DFT results

Crystal  Symmetry  Method  Remark  Volume [Å³ per atom]  lab value
scandium zinc silicide Sc6Zn5Si  Cmmm, orthorhombic  MACE-MPA-0 (machine-learned potential)  -  18  -
PdInPb intermetallic  Ima2, orthorhombic  LAK  -  24  -
hafnium molybdenum zirconium nitride HfMoZr4N6  Pm, monoclinic  MACE-MPA-0 (machine-learned potential)  -  12  -
CsAlTe2  C2/c  PET-MAD-S 1.6 (machine-learned potential)  -  42  -
YErNi6Si4  P6/mmm  r²SCAN  not the ground state; doubtful  14  -
Au6InSn3 intermetallic  Cmc21, orthorhombic  GGA-PBEsol  -  21  -
Sr2Au2Ge3  Cmcm  PET-OMat-S (machine-learned potential)  -  24  -
ZnCaSbH  R3m, rhombohedral  BLYP+D3(BJ)  -  20  -
VCr6 intermetallic  C2/m, monoclinic  MACE-MPA-0 (machine-learned potential)  -  12  -
Ag3PSe4  I-42m, tetragonal  PET-OMAD-S (machine-learned potential)  -  24  -
Ba3Pd2Ga2  Immm  PET-MAD-S 1.6 (machine-learned potential)  -  30  -
CoNi2Cu4 intermetallic  Immm, orthorhombic  EAM (force field)  -  11  -
TiPdAl intermetallic  P63/mmc, hexagonal  MACE-MPA-0 (machine-learned potential)  -  15  -
barium strontium tin telluride Ba2SrSnTe4  Amm2, orthorhombic  GGA-PBEsol  -  38  -
TiHfSiGeO8  Imm2, orthorhombic  r²SCAN  -  10  -
strontium cerium iodide SrCeI4  C2/c, monoclinic  r²SCAN  doubtful  40  volume = 38.24 Å³/atom (diffraction)
barium strontium bismuth sulfide BaSr3Bi2S  I4mm, tetragonal  r2SCAN+SOC  -  39  -
YbAuIn2 intermetallic  Cmcm, orthorhombic  rMS-RPBEl  -  23  volume = 23.16 Å³/atom (diffraction)
Ta4W3 intermetallic  Cm, monoclinic  r²SCAN  -  17  -
strontium calcium telluride SrCa2Te3  Immm, orthorhombic  r2SCAN+D3(BJ)  -  34  -
titanium tantalum gallium carbide Ti3TaGa2C2  P3m1, trigonal  PET-OMat-S (machine-learned potential)  -  14  -
hafnium titanium molybdenum nitride Hf3TiMo4N4  I4mm, tetragonal  GGA-PBEsol  -  13  -
AgScSrSeTe2  Cmcm, orthorhombic  GGA-PBEsol  -  26  -
IrCoZn6 intermetallic  Pmm2, orthorhombic  HSE  -  13  -
LiTlCl4  C2/m  HSE06+D3  -  25  -
vanadium nickel telluride VNi2Te3  P21/m, monoclinic  r2SCAN+D3(BJ)  -  21  -
WMo intermetallic  Fd-3m, cubic  EAM (force field)  -  16  -
Co2Pd2Ni5 intermetallic  C2/m, monoclinic  EAM (force field)  -  12  -
beryllium cadmium telluride BeCd3Te4  I-42m, tetragonal  MACE-MPA-0 (machine-learned potential)  -  33  -
tetragonal H4NI  -  PET-OMat-S+D3(BJ) (machine-learned potential)  -  13  -
rubidium lead thallium bromide RbPbTlBr6  P312, trigonal  PET-OMAD-S (machine-learned potential)  -  39  -
CaCuBi intermetallic  P4/nmm, tetragonal  GGA-PBEsol  -  24  -